Simulation summary

Formula & Space group & System & Theory & Remark & Result & experimental value \\
\hline
trigonal Pd$_4$SSe$_7$ & P3m1 & - & DFT (LDA) & doubtful: it includes the strain energy of another functional's geometry & alloy formation enthalpy from the P-3m1 parent compounds PdSe$_2$ and PdS$_2$ 1.643 meV/atom & - \\
TaMo2CrN2 & P4mm & neutral Cr vacancy, 24-atom cell, from the pure elements & OFR2 & doubtful: it includes the strain energy of another functional's geometry & defect formation energy 1.03 eV & - \\
monoclinic AlAs$_3$Ga$_2$ & C2 & (1 0 0)-oriented surface, 6.0 Å thin film & DFT-HSE06 & - & average nearest-neighbour interatomic distance 2.444 Å; film thickness t from the outermost nuclear positions 4.475 Å; smallest interatomic separation 2.431 Å & - \\
Ga4Te2SeS & Pm & - & r²SCAN+D3(BJ) & - & electron effective mass 0.22 m0 & - \\
NbAu4 & I4/mmm & (101) surface, 5.7 Å film & DFT-HSE06 & doubtful: it includes the strain energy of another functional's geometry & surface energy σ 1.29 J/m² & - \\
Ca2IrRh3 & R-3m & Mn substituting for Ir, 1 in 4 & PBEsol+SOC & - & DOS within ~0.4 eV of E$_F$ 0.952 states/eV per atom; net magnetic moment of the simulation cell (spin only) 4.571 μ_B; largest atomic spin magnetic moment 3.567 μ_B; largest single-atom μ$_{orb}$ (magnitude) 0.021 μ_B & - \\
tetragonal Ba$_5$Ga$_2$In & I4/mcm & - & OFR2 & - & DOS within ~0.4 eV of E$_F$ 1.112 states/eV per atom & - \\
monoclinic Ge$_3$Si$_5$Ta$_2$Ti$_2$ & C2 & neutral vacancy on the silicon sublattice (V$_\text{Si}$) (next to 1 Ge, 4 Si, 3 Ta and 2 Ti), 24-atom cell, chemical potentials of the pure elements & DFT-r2SCAN & - & defect formation energy 1.92 eV & - \\
tetragonal Au$_4$Pd$_2$Sr & I4/mmm & neutral vacancy on the palladium sublattice (V$_\text{Pd}$), 28 atoms/cell & DFT-r2SCAN & - & DOS within ~0.4 eV of E$_F$ 0.307 states/eV per atom & - \\
URuB$_{4}$ (010) & Cmmm & 4.7-Å-thick slab & DFT-r2SCAN & - & surface energy σ 2.92 J/m² & - \\
tetragonal Ga$_2$OY$_4$ & I4/mmm & neutral antisite yttrium on the gallium sublattice (Y$_\text{Ga}$), 35 atoms/cell & DFT-HSE06 & - & DOS within ~0.4 eV of E$_F$ 0.454 states/eV per atom & - \\
monoclinic CuS$_3$SrY & P2$_1$/m & - & HISS & - & electron effective mass 0.48 m0 & - \\
monoclinic Co$_3$FeTi$_{12}$ & C2/m & - & DFT-PBEsol & - & volume per atom 14.3 Å³ per atom & - \\
monoclinic NbRh & P2$_1$/m & - & DFT-r2SCAN & - & volume per atom 15.8 Å³ per atom & NbRh (P4/mmm): volume = 15.38 Å³/atom (diffraction) \\
Zr4TiZn & Cmmm & (010) surface, 12.9 Å film & DFT-PBEsol & - & DOS within ~0.2 eV of E$_F$ 1.562 states/eV per atom & - \\
tetragonal SrTe$_3$ & P-42$_1$m & (1 0 0)-oriented surface, 3.9 Å thin film & DFT-PBEsol & - & average nearest-neighbour interatomic distance 3.096 Å; film thickness t from the outermost nuclear positions 2.748 Å; smallest interatomic separation 3.033 Å & - \\